| crystal | space group | case | theory | remark | result | experimental value |
|---|---|---|---|---|---|---|
| Cu3P2O8 | R3 | - | r2SCAN+rVV10 | not the ground state | largest local spin magnetic moment μ<sub>spin</sub> 0.700 Bohr magnetons | Cu3P2O8 (P-1): ordered moment = 0.68 μB (for Cu) |
| Mo<sub>3</sub>VSe<sub>8</sub> | Pmm2, no. 25 | neutral Se vacancy defect (Va<sub>Se</sub>) (site 2 of 4), 24-atom cell | r2SCAN+rVV10 | doubtful: the cells may be in different spin or electronic states, so their differences needn't come from the stated change | electronic DOS in a window of about ±0.4 eV centered on the Fermi energy 0.235 states/eV per atom | - |
| kapellasite (H<sub>6</sub>Cu<sub>3</sub>ZnO<sub>6</sub>Cl<sub>2</sub>) | - | Ag-for-Cu substitution (AgCu), 1 in 6 | HISS | doubtful | calculated widest gap in the density of states around E<sub>F</sub> 3.110 eV | - |
| HfTaGe | I4/mmm, no. 139 | - | r2SCAN+D3(BJ)-ATM | - | E<sub>f</sub> -0.65 eV per atom | - |
| Zr<sub>5</sub>Sn<sub>3</sub>C | P6<sub>3</sub>/mcm, no. 193 | neutral Zr vacancy defect (VZr) (17-fold site), 36-atom cell | SOGGA11 | doubtful: the average over energy may be far from the value at the Fermi level itself, and can even change the other way | electronic DOS in a window of about ±0.4 eV centered on the Fermi energy 0.578 states/eV per atom | - |
| MgPd<sub>7</sub>Te<sub>2</sub> | I4/mmm, no. 139 | neutral Pd self-interstitial (Pd<sub>i</sub>), 30-atom cell, from the pure elements | r2SCAN+rVV10 | - | E<sub>form</sub> 0.09 eV | - |
| ThOHCl | R-3m, no. 166 | two-dimensional (2D) nanosheet, 3 layers | HSE06+D3(BJ) | - | effective mass of electrons 3.37 m_e | - |
| Ga<sub>3</sub>Al<sub>5</sub>P<sub>2</sub>As<sub>6</sub> | R3m, no. 160 | neutral As vacancy defect (VAs) (site 3 of 6), 48-atom cell, from the pure elements | r²SCAN | - | E<sub>form</sub> 3.89 eV | - |